When Ta2NbN3 (P-62c) is calculated with DFT-PBEsol, the formation enthalpy is -1.34 eV/atom.
We ran DFT (LDA) on wurtzite SiGe (P63mc) (at 4 GPa) and found that its V/N is 19.8 Å3/atom.
We ran DFT-PBEsol on ZnIn2Se4 (I-4) (-2% biaxial strain in the (001) plane) and found that its calculated energy gap is 0.87 eV. In the lab, unstrained ZnIn2Se4 (defect chalcopyrite, I-4) shows a band gap of 1.82 eV (298 K).
We ran DFT-PBEsol on AlScLa2O6 (R-3, rhombohedral) ((0001)-plane biaxial strain: +1.6%) and found that its cell parameter a is 5.645 angstrom, its unit-cell edge length c is 13.22 angstrom, its crystallographic density Dx is 6.086 g/cm3, its mean distance to the closest neighbouring atom is 2.043 angstrom, its shortest O nearest-neighbour distance is 1.929 angstrom and its maximum first-shell bond length around oxygen is 2.089 angstrom.
We ran DFT-PBEsol on Ti3WC4 (R-3m, rhombohedral) ((0001)-plane biaxial strain: -2%) and found that its out-of-plane strain ε⊥ for the (0001) orientation is 1.293 %.
We ran MACE-MPA-0 (machine-learned potential) on 3C-SiC (F-43m, cubic) (-1.2% uniaxial deformation along [001]) (remark: without LO-TO splitting) and found that its maximum zone-center phonon frequency (no LO-TO splitting) is 748 1/cm. Measurements on unstrained SiC (3C (zinc blende), F-43m) find a highest zone-centre phonon of 797.5 cm⁻¹ (292 K, FTIR reflectance).
We ran DFT (LDA) on Al2In2N3P (Pmm2, orthorhombic) and found that its maximum first-shell bond length around nitrogen is 2.168 angstrom.
When Ti2NbTa2C5 (R3m) (+0.5% biaxial strain in the (10-10) plane) is calculated with DFT-PBE, the cell parameter a is 3.131 angstrom, the unit-cell edge length c is 38.46 angstrom, the crystallographic density Dx is 9.279 g/cm3, the mean distance to the closest neighbouring atom is 2.207 angstrom, the shortest Ti nearest-neighbour distance is 2.182 angstrom and the maximum first-shell bond length around titanium is 2.220 angstrom.